{"compound": "zinc-blende CdSe", "space_group": "F-43m", "system": "+1.6% biaxial strain in the (001) plane", "method": "PBE+D3(BJ)", "volume per atom [Å³/atom]": 28.8, "measured": "unstrained CdSe (P63mc): volume = 28.05 Å³/atom (diffraction)"}
{"compound": "rutile SnO₂", "space_group": "#136", "system": "+2.25% biaxial strain in the (001) plane, other dimensions held", "method": "DFT (LDA)", "calculated electronic band gap [eV]": 0.68, "measured": "unstrained SnO2 (P42/mnm): band gap = 3.6 eV (300 K, optical)"}
{"compound": "WMoAgAl₅", "space_group": "#123", "system": "on the lattice of WMoCuAl5", "method": "DFT (PBE)", "density of electronic states g(E) within roughly 0.2 eV on either side of the Fermi level [states/eV per atom]": 0.155}
{"compound": "tetragonal perovskite PbTiO₃", "system": "-0.8% biaxial strain in the (001) plane", "method": "DFT (PBEsol)", "remark": "without LO-TO splitting", "highest-frequency Γ mode without LO–TO splitting [cm^-1]": 706, "measured": "unstrained PbTiO3 (tetragonal, P4mm): highest zone-centre phonon = 794 cm⁻¹ (single crystal, A1(LO3) mode, Raman)"}